Crystal	Symmetry	Case	Method	Remark	Result	measured
caesium antimonide	P6_3/mmc	on the lattice of Cs3As	WC	-	calculated E_gap 0.00 eV	Cs3Sb (cubic, approximately NaTl type): band gap 1.6 eV (p-type)
orthorhombic cesium alanate	-	-	GGA-PBE	doubtful	unit-cell edge length b 6.071 Å	a = 9.885, b = 6.159, c = 7.918 Å (neutron powder diffraction, on the paper's own axes)
MgZnO2	R3m	-2.25% biaxial strain in the (10-10) plane	PBEsol+D3(BJ)	-	V/N 11.4 Å^3/atom	-
rock-salt ScN	Fm-3m	+2.4% biaxial strain in the (001) plane	PET-MAD-S 1.6 (machine-learned potential)	-	ΔE vs. the undeformed cell 17.06 meV/atom; average in-plane normal stress (+ tensile, − compressive) 9.552 GPa	-
CuAu-type NaBi	-	-	LDA+SOC	doubtful: it includes the strain energy of another functional's geometry	formation energy per atom -0.35 eV/atom	formation enthalpy -15.6 kcal/mol, or -0.338 eV/atom (298 K)
HgPb2Sn	Cm	at 3 GPa	r²SCAN	-	density of states at the Fermi level 0.469 states/eV per atom; ⟨v_F⟩ 10.86 10⁵ m/s	-
titanium orthosilicate	Cmmm	+0.5% biaxial strain in the (001) plane	r²SCAN	-	V/N 9.2 Å^3/atom	-
HfGeSi4N8	I-4	+1.5% uniaxial strain along [001], other dimensions held	HSE06@PBE	-	calculated lowest direct bandgap 3.828 eV	-
Sc5In3N8	Pmm2	+1.6% uniaxial strain along [010]	PW91	-	calculated E_gap 0.97 eV	-
EuTe	Fm-3m	+1% uniaxial strain along [111]	GGA-PBEsol	-	V/N 32.5 Å^3/atom	unstrained EuTe (Fm-3m): volume 35.68 Å³/atom (diffraction)
BaPbZr2O6	P4/mmm	-	HSE03	-	calculated E_gap 4.38 eV	-
lithium zinc germanate	C2/m	-	PBE+D3(BJ)	-	V/N 9.1 Å^3/atom	-
perovskite CaPdH3	Pm-3m	-	GGA-PBE	-	DOS near E_F (about ±0.2 eV) 0.138 states/eV per atom	-
brownmillerite Sr2In2O5	Ima2	-	HSE	-	calculated E_gap 2.30 eV	-
Ge5SiN8	R-3m	+2% biaxial strain in the (10-10) plane	MACE-MPA-0 (machine-learned potential)	-	V/N 10.2 Å^3/atom	-
Sb4S3SeTe2	-	nanosheet, +2% uniaxial strain along a shortest lattice vector	HSE	doubtful	electron affinity (EA) 4.53 eV	-